Measurements on Bi2FeCrO6 (phase not stated) find a band gap of 1.5 eV (solar cell absorber, gap depends on Fe/Cr ordering). Calculations on rhombohedral Bi$_2$FeCrO$_6$ (bismuth iron chromium oxide) (#146) with HSE06 yield a computed VBM–CBM gap of 2.78 eV.

With anisotropic Eliashberg theory in r²SCAN, we obtain for TcRuSi (Pnma) (spin-orbit: if heavy) a superconducting transition temperature from anisotropic Eliashberg theory in r2SCAN, including any correction for spin-orbit coupling of 4.9 K.

With r2SCAN, we obtain for cubic Co$_{16}$Ta$_6$Si$_7$ (#225) (remark: the magnetic order is undecided) a largest atom-resolved magnetic moment of 1.11 μ_B, a saturation magnetic polarisation J$_s$ of 0.00 T, a spin polarization ratio at the Fermi energy (absolute value) of 0.00 % and a magnetic energy difference ΔE = E$_{other}$ − E$_{FM}$ (lowest-energy other order) of -9 meV per magnetic atom.

Calculations on tetragonal ZnBeC$_2$N$_4$ (#122) with r²SCANh yield a volume per atom of 11.1 Å³/atom.

Calculations on the (001) surface of DyBi2O4Cl (P4/mmm) with r2SCAN (remark: may be polar) yield a surface energy of 1.05 J/m².

Calculations on monoclinic Ge$_2$AsS$_2$ (#12) with vdW-DF-cx yield a net magnetization of 0.00 Bohr magnetons per atom.

Calculations on monoclinic TeSe$_2$ (#5) with r2SCAN yield a ρ of 5.10 g cm⁻³, an energy relative to the most stable decomposition products of -3 meV atom⁻¹ and an atomization energy per atom of 2.45 eV atom⁻¹.

Calculations on monoclinic BaS$_8$ (#15) with r²SCAN, harmonic yield a highest Γ-point phonon frequency without LO-TO splitting (r2SCAN) of 491 1/cm, a r2SCAN imaginary soft-mode frequency (most negative value, 0 if none) of -16 1/cm, a lowest zone-centre optical mode frequency calculated with r2SCAN (negative if imaginary) of 15 1/cm, a highest frequency in the r²SCAN phonon dispersion of 494 1/cm and an ω$_{min}$ at cell-doubling q-points (r2SCAN, negative if imaginary) of -16 1/cm.

With r²SCAN with independent particles and HSE06's gap, at long wavelengths, we obtain for trigonal MgNaGeTe$_3$ (#162) (gap: HSE06, wavelength: 248, thickness: 500) a n(0) (IPA) of 2.71 and a long-wavelength birefringence in the independent-particle approximation of 0.423.

With r²SCAN+rVV10, we obtain for the (100) surface of La7Te8 (P4332) a surface energy of 0.55 J/m².

Calculations on Zn2MnO3 (Cmc21) (temperature: 300, mass of: Mn, mass: 65.4) with Boltzmann equation in r²SCAN, with Mn's mass set to 65.4 yield an average frequency-normalised phonon broadening at 300 K from Boltzmann transport in r2SCAN with a modified mass for one element of 0.96 %, a coherence fraction κ$_C$/(κ$_P$ + κ$_C$) at 300 K from r2SCAN BTE calculations with one element's mass modified of 2.24 %, a 4-phonon to total scattering rate ratio τ$_{4ph}$⁻¹/τ$_{tot}$⁻¹ for heat-carrying modes with one element's mass rescaled (phonon BTE, r2SCAN, 300 K) of 16.9 % and a mean free path above which phonons carry half of the heat at 300 K (Boltzmann transport equation, r²SCAN, altered mass for one element) of 49.6 nm.

Calculations on monoclinic Sn$_2$Ba$_6$NI (#14) with HSEsol yield a ΔE$_f$ of -0.88 eV atom⁻¹.

Calculations on tetragonal Be$_{11}$SrAs$_2$P$_6$ (#119) with r²SCAN+rVV10 yield a ρ of 3.02 g cm⁻³, an energy relative to the most stable decomposition products of 15 meV atom⁻¹ and an atomization energy per atom of 4.03 eV atom⁻¹.

With r2SCAN, we obtain for a (331) slab of cubic In$_2$Ge$_2$O$_7$ (indium digermanate) (#227) (remark: may be polar) a surface energy of 1.52 J/m².

Calculations on the (0001) surface of LiSc7B8O4 (P-3m1) with r2SCAN yield an electron work function of 1.14 eV.

With r²SCAN+rVV10, we obtain for the orthorhombic Pa$_2$ThTe$_3$ (010) surface (#63) an electron work function of 3.20 eV.

With r2SCAN, we obtain for tetragonal Al$_6$ZrHf (#139) a ΔE$_f$ of -0.47 eV atom⁻¹.

Calculations on Fe7Ga4Al20 (Pm-3) with r2SCAN yield a ρ of 4.65 g cm⁻³, an energy relative to the most stable decomposition products of 18 meV atom⁻¹ and an atomization energy per atom of 3.92 eV atom⁻¹.

Calculations on hexagonal TiTl$_2$Si$_3$O$_9$ (#176) with r2SCAN yield a shear modulus μ of 49 GPa and a Young's modulus of 123 GPa.

Calculations on the triclinic KSbP$_2$S$_6$ (10$\bar{1}$) surface (#1) with r2SCAN yield a surface energy of 0.09 J/m².

Calculations on monoclinic MoScO$_2$ (#15) with r²SCAN+U yield a computed VBM–CBM gap of 0.40 eV.

With r2SCAN, we obtain for orthorhombic SnCdAg$_4$ (#38) a bulk modulus of 85 GPa.

Calculations on orthorhombic Mg$_6$Li$_4$Rb$_4$CsH$_7$F$_{14}$ (#65) with r²SCAN+rVV10 yield a shear modulus μ of 45 GPa and a Young's modulus of 107 GPa.

With r²SCAN+rVV10, we obtain for Sr3LaBi3 (P213) a volume per atom of 36.2 Å³/atom.

Calculations on the (11-1) surface of Ca6La6ScGa6Al6Hf6SbO48 (P1) with r2SCAN yield a surface energy of 1.38 J/m².

With Boltzmann equation in r²SCAN+rVV10, we obtain for LiZr2RhIrCuSn2 (R3m) (temperature: 300) a mean κ$_{lat}$ at T = 300 K obtained by solving the phonon Boltzmann equation with r2SCAN force constants of 1.27 W m⁻¹ K⁻¹, a lowest principal lattice thermal conductivity at 300 K from the phonon Boltzmann equation with r2SCAN force constants of 1.23 W m⁻¹ K⁻¹, a lattice thermal conductivity anisotropy ratio κ$_{max}$/κ$_{min}$ at 300 K (BTE, r2SCAN) of 1.05, a r2SCAN BTE mode-averaged phonon linewidth normalized by frequency at 300 K of 4.70 % and a relative coherence contribution to the lattice thermal conductivity at 300 K (BTE, r2SCAN) of 21.39 %.

Experiment gives SnTiO3 (R-3) a bulk modulus of 23 GPa (synchrotron powder diffraction in a diamond anvil cell to 19 GPa). With r2SCAN, we obtain for ilmenite-type SnTiO$_3$ (#148) a bulk modulus of 32 GPa.

With PBEsol, we obtain for TbCuGeH2 (P63/mmc) a bulk modulus of 114 GPa.

With r2SCAN, we obtain for orthorhombic Zn$_2$CuSr (#63) a ρ$_{ph}$(300 K) along the most conductive axis of 13.35 μΩ cm, a resistivity anisotropy ρ$_{max}$/ρ$_{min}$ of 3.25, a phonon contribution to the resistivity at 77 K (Ziman formula, r2SCAN meta-GGA) of 3.53 μΩ cm, a phonon-limited (1/ρ)(dρ/dT) at T = 300 K from r2SCAN of 0.348 % per K, an electron transport lifetime τ$_{tr}$ at 300 K (Drude model, r2SCAN) of 10.2 fs and a Drude plasma frequency calculated with r2SCAN of 5.13 eV.

With r2SCAN, we obtain for the (22-41) surface of Ta2MoN3 (P-62m) a surface energy of 2.51 J/m².

Calculations on rhombohedral InScO$_3$ (#148) with r2SCAN yield a volume per atom of 12.2 Å³/atom.

Calculations on monoclinic Mo$_2$C$_8$O$_2$NCl$_4$ (#10) with r²SCAN+rVV10 (remark: the magnetic order is undecided) yield a net magnetization of 0.02 Bohr magnetons per atom.